Computed values

Sr2MgN6C6O6 in #148 by PBEsol -> static relative permittivity 9
Sr3Al2As4 in #15 by PBEsol (remark: doubtful) -> static relative permittivity 18
Li3GaP2O8 in #12 by r²SCAN -> static relative permittivity 12
ordered Ba0.5Sr0.5In2O4 in #6 by PBEsol -> static relative permittivity 14
4H-ZnS, +2% uniaxial strain parallel to [11-20] by r²SCAN -> static relative permittivity 9 [experiment: unstrained ZnS (phase not stated): static permittivity = 8.4]
SiO2 in #9, under biaxial strain of +1.6% in the (010) plane, other dimensions fixed by r²SCAN -> static relative permittivity 4 [experiment: unstrained SiO2 (amorphous, fused silica): static permittivity = 3.75 (293 K)]
LiHfNO in #59 by r²SCAN (remark: doubtful: two programs disagree under PBEsol) -> static relative permittivity 34
KAgO2 in #15, biaxially strained by +0.5% in the (001) plane by r²SCAN -> static relative permittivity 6
ordered Mg0.5Zn0.5Te in #31 by PBEsol -> static relative permittivity 10
BeCd3S4 in #215, biaxially strained by -0.5% in the (001) plane by PBEsol -> static relative permittivity 9
Lu2CN2O2 in P-3m1 by r²SCAN -> static relative permittivity 11
Cd2ZrO4 in #74 by r²SCAN -> static relative permittivity 18
SrTiO3 in R-3, +3% biaxial strain in the (10-10) plane, other dimensions held by PBEsol -> static relative permittivity 21 [experiment: unstrained SrTiO3 (cubic, Pm-3m): static permittivity = 300]
ordered SrSe0.25S0.75 in #65 by PBEsol -> static relative permittivity 12
RbKAlF5 in Pmmm, +3% shear strain between [010] and [100] by PBEsol -> static relative permittivity 6
ordered In0.2Al0.8P0.2As0.8 in #160, -0.75% uniaxial strain parallel to [0001] by PBEsol (remark: doubtful) -> static relative permittivity 12
clinopyroxene MgGeO3 in C2/c by PBEsol -> static relative permittivity 9 [experiment: MgGeO3 (Pbca): static permittivity = 6.8 (polycrystal, microwave dielectric measurement)]
NaCaYF6 in #143 by r²SCAN -> static relative permittivity 8
hexagonal perovskite Ba5Ta4O15, biaxially strained by +3% in the (0001) plane by PBEsol -> static relative permittivity 95 [experiment: unstrained Ba5Ta4O15 (P-3m1): static permittivity = 28 (powder, microwave resonator)]
Y2HfO5 in #15 by PBEsol -> static relative permittivity 19
BeHgZnTe3 in #44 by PBEsol (remark: doubtful) -> static relative permittivity 14
K2LaYO4 in P2/m by PBEsol -> static relative permittivity 17
Na2Ga2OSe3 in C2, -1% uniaxial strain along [010] by r²SCAN -> static relative permittivity 10
Rb2BiOF5 in #107 by r²SCAN -> static relative permittivity 6
K2NaLuF6 in #87, cell parameters taken from Rb2NaLuF6 by r²SCAN -> static relative permittivity 13
Sc2GaAl2N5 in R3m by r²SCAN -> static relative permittivity 36
AuNbF6 in Fm-3m by PBEsol -> static relative permittivity 7
CdBe2S2Se in #21 by PBEsol -> static relative permittivity 17
Sr2ScSbO6 in #225 by r²SCAN+D3(BJ) -> static relative permittivity 30 [experiment: Sr2ScSbO6 (tetragonal): static permittivity = 12.5 (at 1 MHz)]
K2CaMgAs2 in P-4m2 by PBEsol (remark: doubtful) -> static relative permittivity 13
ordered Cs0.5RbK0.5S in #115 by PBEsol -> static relative permittivity 7
Sc4InAl2N7 in #160 by PBEsol -> static relative permittivity 37